Simulation summary

crystal; symmetry; case; method; remark; result; experiment
MnFePd6; Fm-3m; -; GGA-PBE; -; net magnetic moment 1.09 μB per atom; -
trigonal Rb₅Ag₃; P3m1; -; r2SCAN+D4; -; density of states within about 0.2 eV of the Fermi level 0.490 states/eV per atom; -
monoclinic InGaPSb; Cm; -; r2SCAN+rVV10; -; formation energy -0.21 eV per atom; -
Y3InN4; R-3m; -1.6% uniaxial strain along [0001]; SevenNet-l3i5 (machine-learned potential); -; "energy relative to the unstrained cell 2.783 meV/atom; uniaxial stress, positive in tension -3.879 GPa"; -
tetragonal BaYCuCoO₅; P4mm; uniaxial strain ∥ [100]: +2%; GGA-PBEsol; -; "largest spin moment on one atom 0.181 μB; uniaxial stress, positive in tension 3.850 GPa"; -
InSe; -; sheet; GGA-PBEsol; without LO-TO splitting; highest zone-center phonon frequency 226 cm⁻¹; -
monoclinic RuCo₂PtSi₈; P2/m; -; GGA-PBE; -; density of states within about 0.4 eV of the Fermi level 0.348 states/eV per atom; -
tetragonal Cd₂TeSe; P4̄m2; (001) plane strained biaxially by -1.5%; GGA-PBE; -; volume 32.3 Å³ per atom; -
δ-MoN; P63mc; -1.2% biaxial strain in the (0001) plane; r²SCAN; -; density of states within about 0.4 eV of the Fermi level 0.392 states/eV per atom; -
wurtzite LiF; P6₃mc; -; GGA-PBE; -; volume 10.3 Å³ per atom; LiF (Fm-3m): volume = 8.17 Å³/atom (diffraction)
tetragonal Ti₂Sb; I4/mmm; -; GGA-PBE; -; density of states within about 0.2 eV of the Fermi level 0.956 states/eV per atom; -
rhombohedral RuTiSi₄; R3̄m; -; GGA-PBEsol; -; formation energy -0.38 eV per atom; -
monoclinic NaLiAl₂O₄; C2/m; under +1.2% shear between [001] and [010]; GGA-PBEsol; -; "mean distance to the nearest neighbour 1.984 Å; shortest distance from Al to its first shell of neighbours 1.900 Å; longest distance from Al to its first shell of neighbours 1.962 Å"; -
rhombohedral Zn₂SnGeO₆; R3; -; rigid-ion Morse (force field); without LO-TO splitting; highest zone-center phonon frequency 842 cm⁻¹; -
trigonal AuBSe₂; P3m1; -; r²SCAN; -; formation energy 0.22 eV per atom; -
tetragonal Ba₂ZrSnO₆; P4/mmm; (110) plane strained biaxially by +3.6%, remaining dimensions unchanged; LAK; -; "energy relative to the unstrained cell 38.79 meV/atom; mean in-plane stress, positive in tension 11.12 GPa"; -